Computed values

We ran MACE-MPA-0 (machine-learned potential) on In3AlP2Sb2 (space group P3m1) (on the lattice of Ga3AlP2Sb2) (remark: without LO-TO splitting) and found that its ω_max(Γ) is 447 cm^-1. When CaInVF₆ (space group #149) is calculated with GGA-PBEsol (remark: without LO-TO splitting), the ω_max(Γ) is 488 cm^-1. When D03 Fe₃Ga (space group #225) (+2.25% shear strain between [001] and [110]) is calculated with r²SCAN (remark: without LO-TO splitting), the ω_max(Γ) is 300 cm^-1. We ran r²SCAN on Co₂C (space group #58) (-0.75% biaxial strain in the (001) plane) (remark: without LO-TO splitting) and found that its ω_max(Γ) is 698 cm^-1. We ran BEEF-vdW on NiPdAg2O4 (space group P2/m) (remark: without LO-TO splitting) and found that its ω_max(Γ) is 574 cm^-1. We ran MACE-MPA-0 (machine-learned potential) on Sr2IrRhN2 (space group Pmmm) (remark: without LO-TO splitting) and found that its ω_max(Γ) is 532 cm^-1. We ran GGA-PBEsol on Ba₂OTe (space group #129) (on the lattice of Sr2OTe) (remark: doubtful: two programs disagree under PBEsol; without LO-TO splitting) and found that its ω_max(Γ) is 450 cm^-1. We ran DFT-LDA on InGaAsSb (space group #25) (remark: without LO-TO splitting) and found that its ω_max(Γ) is 240 cm^-1. We ran PET-MAD-S 1.6 (machine-learned potential) on KAuSe₂ (space group #127) (-3% biaxial strain in the (100) plane) (remark: without LO-TO splitting) and found that its ω_max(Γ) is 230 cm^-1. As measured, unstrained KAuSe2 (P4/mbm) has a highest zone-centre phonon of 231 cm⁻¹ (far-infrared absorption). We ran HSE03 on MgYAlSn₂ (space group #156) (on the lattice of MgYAlGe2) (remark: without LO-TO splitting) and found that its ω_max(Γ) is 325 cm^-1. We ran SG4 on Ir₅Au (space group #123) (remark: without LO-TO splitting) and found that its ω_max(Γ) is 205 cm^-1. When Sr3PdAs4 (space group Immm) is calculated with r²SCAN (remark: without LO-TO splitting), the ω_max(Γ) is 235 cm^-1. We ran MACE-MPA-0+D3(BJ) (machine-learned potential) on Hf2ZrSSe5 (space group Cm) (-2% biaxial strain in the (001) plane) (remark: without LO-TO splitting) and found that its ω_max(Γ) is 301 cm^-1. When CsRbP₂F₈ (space group #5) (on the lattice of CsRbAs2F8) is calculated with GGA-PBEsol (remark: without LO-TO splitting), the ω_max(Γ) is 778 cm^-1. When LaSc₃S₄ (space group #221) (+1.5% biaxial strain in the (001) plane) is calculated with HSE12 (remark: without LO-TO splitting), the ω_max(Γ) is 396 cm^-1. We ran PBEsol+D3 on BSi₂As (space group #122) (+1.5% biaxial strain in the (001) plane) (remark: without LO-TO splitting) and found that its ω_max(Γ) is 745 cm^-1. When Ag₂Mg₂In₂TeSe₅ (space group #1) is calculated with GGA-PBEsol (remark: without LO-TO splitting), the ω_max(Γ) is 291 cm^-1. When YTaN₂O (space group #46) is calculated with SevenNet-0 (machine-learned potential) (remark: without LO-TO splitting), the ω_max(Γ) is 761 cm^-1. We ran GGA-PBEsol on Sc₂CF₂ MXene (space group #164) (on the lattice of In2CF2) (remark: without LO-TO splitting) and found that its ω_max(Γ) is 529 cm^-1. When Li₂PbGeTe₄ (space group #121) is calculated with rev-vdW-DF2 (remark: without LO-TO splitting), the ω_max(Γ) is 335 cm^-1. When GaAlP₂ (space group #160) is calculated with GGA-PBEsol (remark: without LO-TO splitting), the ω_max(Γ) is 439 cm^-1. We ran GGA-PBEsol on NbWSiC3 (space group P3m1) (-1.6% biaxial strain in the (10-10) plane) (remark: without LO-TO splitting) and found that its ω_max(Γ) is 772 cm^-1. We ran MACE-MPA-0 (machine-learned potential) on Nb₃Co₂Cu (space group #164) (-1% uniaxial strain along [11-20]) (remark: without LO-TO splitting) and found that its ω_max(Γ) is 247 cm^-1. We ran HSE06+D3 on Li₂ZrI₆ (space group #148) (remark: without LO-TO splitting) and found that its ω_max(Γ) is 254 cm^-1.